{"compound": "Cr2Ti2N5", "space_group": "C2/m, #12", "method": "r²SCAN", "volume [Å³/atom]": 9.8}
{"compound": "iron palladium", "space_group": "P2/m, #10", "method": "r²SCAN", "magnetic moment [μB/atom]": 1.70, "experimental value": "FePd (alloy, Fm-3m): saturation moment per atom = 1.685 μB (magnetic induction)"}
{"compound": "silver aluminate", "space_group": "Pna21, #33", "system": "silver interstitial", "method": "the study of a defect (r2SCAN, against HSE06's band edges)", "defect's formation energy in mid-gap, under the growth that favours it [eV]": 1.63, "interstitial's formation energy in mid-gap, from its element [eV]": 1.57}
{"compound": "Mn5Si", "space_group": "C2/m, #12", "method": "r²SCAN", "bulk modulus [GPa]": 114}
{"compound": "TaW2Sn", "space_group": "P4/nmm", "method": "r²SCAN", "density [g/cm³]": 14.61, "energy above competing phases [meV/atom]": 219, "cohesive energy [eV/atom]": 6.66, "states at Fermi level [per eV per atom]": 0.73}
{"compound": "Mo9Zn7Al20", "space_group": "C2/m, #12", "method": "OFR2", "density [g/cm³]": 5.90, "states at Fermi level [per eV per atom]": 0.19}
{"compound": "La4SnBiON", "space_group": "Pmn21", "method": "r²SCAN", "shear modulus [GPa]": 17, "Young's modulus [GPa]": 43}
{"compound": "Rh7CuGe8", "space_group": "Pm, #6", "system": "reactions: hydrogen, pH: 0", "method": "RPBE", "limiting potential of hydrogen evolution in RPBE [V]": -0.02, "free energy of adsorbed H in RPBE [eV]": -0.02}